Simulation summary

formula  space group  case  expt.  method  calculated direct band gap [eV]
GaIn3P4  P-43m, cubic  -  In0.75Ga0.25P (P63mc): band gap = 1.6 eV (nanostructure, 10 K, photoluminescence assigned to band-to-band emission)  PBE  0.600
wurtzite AlP  P63mc  +2% uniaxial strain along [1-100]  unstrained AlP (F-43m): smallest direct gap = 3.6 eV (298 K, at zone centre)  HSE06@PBE  2.925